DFT results

Crystal, Space group, Case, Method, Result, experiment
Co3Cr12Nb4NiTa4, No. 12, -, SevenNet-l3i5 (machine-learned potential), atomic volume 13.7 Å3/atom, -
CoGeLaN, No. 129, "(100) surface plane, 5.7 Å thin film", r2SCAN meta-GGA, γ_surf 1.56 J/m2, -
antiperovskite InLa3O, -, -, r2SCAN meta-GGA, cell parameter a 5.084 angstrom, a = 5.19 Å (powder)
CuGe2PtSr, No. 119, "(100) surface plane, 8.6 Å thin film", r2SCAN+SOC, work function 3.81 eV, -
AsBa, No. 2, -, vdW-DF-cx, DOS within ~0.4 eV of EF 0.182 states/eV per atom, -
AsBaO5Sc, No. 15, "neutral scandium monovacancy, 32-atom simulation cell", HSE06 hybrid DFT, calculated widest gap in the density of states around EF 2.407 eV; calculated highest occupied to lowest unoccupied eigenvalue gap 0.546 eV; net magnetic moment of the simulation cell (spin only) 3 Bohr magnetons; maximum site-projected spin moment 0.825 Bohr magnetons, -
AlCaGa2Mg, -, "thin (100)-oriented layer, ~11 Å thick, outermost Al replaced by Sn", r2SCAN meta-GGA, calculated bandgap energy 0.00 eV, -
Y5CuGa4, P4/mmm, -, PET-OMAD-S (machine-learned potential), C44 48.33 GPa; Hill-averaged Poisson ratio 0.298; polycrystalline longitudinal sound velocity 4.258 km s⁻¹; transverse elastic wave velocity in the polycrystal 2.283 km s⁻¹; Debye temperature (elastic) 272.5 K, -